Simulation summary

Crystal; Space group; Case; Method; Remark; Result; experiment
triclinic Ta2WV3C6; P-1, No. 2; Ti_V (site 2 of 2), on 1 of 6 sublattice sites; v2-sregTM; -; DOS near EF (about ±0.4 eV) 0.407 states/eV per atom; -
monoclinic Sc5S7; C2/m, No. 12; V_Sc (q = 0) (site 1 of 3), 36-site supercell; r2SCAN; -; DOS near EF (about ±0.4 eV) 0.014 states/eV per atom; -
trigonal Ru2Co5Cu5; P3m1, No. 156; Au_Co (site 5 of 5), doped with 20% gold; HSE12s; -; "DOS near EF (about ±0.4 eV) 0.331 states/eV per atom; spin polarization ratio near the Fermi energy -24.76 %; total magnetization of the cell 11.72 μB; maximum site-projected spin moment 2.394 μB"; -
trigonal Ga2Al4N5P; P3m1, No. 156; -; vdW-DF2; -; DOS near EF (about ±0.4 eV) 0.044 states/eV per atom; -
hexagonal Zr5Sn3N; P63/mcm, No. 193; -; r2SCAN; -; DOS near EF (about ±0.4 eV) 0.501 states/eV per atom; -
ZrTiAu6; C2/m; neutral Zr vacancy, 32-atom cell; PBEsol; -; DOS near EF (about ±0.4 eV) 0.633 states/eV per atom; -
triclinic SnSi5C2Ge4; P1, No. 1; V_Si (q = 0) (site 3 of 5), 24-site supercell; GFN1-xTB (tight binding); -; DOS near EF (about ±0.4 eV) 0.270 states/eV per atom; -
hexagonal TaCo; P63/mmc, No. 194; Ta_Co (q = 0), 36-site supercell; r²SCAN+rVV10; -; DOS near EF (about ±0.4 eV) 1.019 states/eV per atom; -
trigonal RuCoCu2Al6; P3m1, No. 156; -; OFR2; -; DOS near EF (about ±0.4 eV) 0.393 states/eV per atom; -
monoclinic V5S8; C2/m, No. 12; -; HSE06; doubtful: the run may have ended in a false, metastable or unconverged electronic or spin state; "DOS near EF (about ±0.4 eV) 0.186 states/eV per atom; spin polarization ratio near the Fermi energy 60.99 %; maximum site-projected spin moment 2.051 μB"; ordered moment = 1.5 μB (for V, neutron diffraction)
TiMnFePt; F-43m; neutral Mn vacancy, 32-atom cell; PBEsol; -; "DOS near EF (about ±0.4 eV) 0.737 states/eV per atom; spin polarization ratio near the Fermi energy 22.68 %; total magnetization of the cell 33.7 μB; maximum site-projected spin moment 3.259 μB"; -
trigonal TiMo3Se2Te6; P3m1, No. 156; V_Mo (q = 0) (site 3 of 3), 36-site supercell; rev-vdW-DF2; -; DOS near EF (about ±0.4 eV) 0.517 states/eV per atom; -
tetragonal Ni3Cu; P4/mmm, No. 123; Ag_Cu, on 1 of 8 sublattice sites; r2SCAN; -; "DOS near EF (about ±0.4 eV) 0.998 states/eV per atom; spin polarization ratio near the Fermi energy -68.96 %; total magnetization of the cell 15.67 μB; maximum site-projected spin moment 0.805 μB"; -
Cu3Au-type NbIr3; -; Sb_Ir, on 1 of 24 sublattice sites; r²SCAN+SOC; -; DOS near EF (about ±0.4 eV) 0.387 states/eV per atom; -
orthorhombic V2Mo2Ge3Si5; Amm2, No. 38; -; r2SCAN; -; DOS near EF (about ±0.4 eV) 0.342 states/eV per atom; -
cubic CuIn4AlO8; F-43m, No. 216; V_In (q = 0), 28-site supercell; HSE06; -; "DOS near EF (about ±0.4 eV) 0.003 states/eV per atom; total magnetization of the cell 3 μB; maximum site-projected spin moment 0.952 μB"; -
tetragonal HfNbCN; P4mm, No. 99; -; HSE06; -; DOS near EF (about ±0.4 eV) 0.281 states/eV per atom; -
monoclinic Cd5HgO6; C2/m, No. 12; Zn_Cd (site 2 of 3), on 1 of 15 sublattice sites; PBEsol; doubtful: the average over energy may be far from the value at the Fermi level itself, and can even change the other way; DOS near EF (about ±0.4 eV) 0.284 states/eV per atom; -
tetragonal Pd4CuNiIn6; I4/mmm, No. 139; -; PBEsol; -; "DOS near EF (about ±0.4 eV) 0.309 states/eV per atom; VRH shear modulus G 33.78 GPa; modulus of elasticity (Hill average) 93.32 GPa; maximum zone-centre vibrational frequency of the computational cell 174.6 cm⁻¹; mixing enthalpy with respect to P4/mmm Pd2CuIn3 and P4/mmm Pd2NiIn3 -0.912 meV per atom; ν (Hill average) 0.382"; -
monoclinic La3Au8In3; C2/m, No. 12; V_Au (q = 0) (6-fold site), 28-site supercell; mBEEF; -; DOS near EF (about ±0.4 eV) 0.528 states/eV per atom; -
cubic TiNbFe4; F-43m, No. 216; -; LDA; -; "DOS near EF (about ±0.4 eV) 1.428 states/eV per atom; spin polarization ratio near the Fermi energy -9.82 %"; -
Ti2IrRhNi2Al2; P-4m2; -; PBEsol; -; DOS near EF (about ±0.4 eV) 0.805 states/eV per atom; -
tetragonal CrRuIr6; P4/mmm, No. 123; Ag_Ru, on 1 of 4 sublattice sites; r2SCAN; -; "DOS near EF (about ±0.4 eV) 0.843 states/eV per atom; spin polarization ratio near the Fermi energy 12.15 %; maximum site-projected spin moment 2.560 μB"; -
NiAg2Al3; P-6m2; neutral Al vacancy (3-fold site), 24-atom cell; r2SCAN; -; DOS near EF (about ±0.4 eV) 0.332 states/eV per atom; -